DFT results

Bi1 O6 Sb1 Ti1 (space group P312) | r2SCAN+rVV10, without spin-orbit coupling, averaged at 300 K, over all directions | avg. mh* 0.68 m0
Ca3 Ni2 O21 P6 V1 (space group P-1) | r2SCAN+U (remark: the magnetic order is undecided) | maximum on-site magnetic moment 2.29 μ_B | spontaneous magnetization 0.03 T | magnetic energy difference ΔE = E_other − EFM (lowest-energy other order) -2 meV per magnetic atom
Mg1 Nb2 O6 (space group C2/c) | DFT-HSE06 | V/N 12.7 Å^3/atom [experimental value: Mg1 Nb2 O6 (Pbcn): volume = 11.31 Å³/atom (diffraction)]
alpha-AgGaO2 (space group R-3m) | HSE06+D3 | E_f -1.31 eV atom⁻¹
Cl7 Mg2 Rb3 (space group I4/mmm) | DFT-r2SCAN | V/N 27.3 Å^3/atom
ReIr3 (space group P63/mmc) | DFT-r2SCAN | V/N 14.2 Å^3/atom
Ba1 Te1 (space group Cmcm), H interstitial | the study of a defect (r2SCAN, against HSE06's band edges) | ΔHf of the defect at EF = E_VBM + Eg/2 in its most favorable growth limit 1.81 eV
Rb2TeO3 (space group P21/c) | r2SCAN+rVV10 | density 4.48 g/cm3 | ΔE vs. competing phases -98 meV per atom | E_coh per atom 3.76 eV atom⁻¹
Ag1 In3 Sb2 Te2 (space group P-4m2) | r2SCAN+rVV10 | V/N 34.1 Å^3/atom
(21-31) La6 O12 Te1 surface (space group R-3) | DFT-r2SCAN | E_vac − E_VBM 5.43 eV
O4 Rh2 Tl1 (space group R-3m) | DFT-r2SCAN | net magnetic moment μ 0.00 μB/atom
Ce3 Ge2 Si1 (space group Cmcm) | DFT-r2SCAN | V/N 25.3 Å^3/atom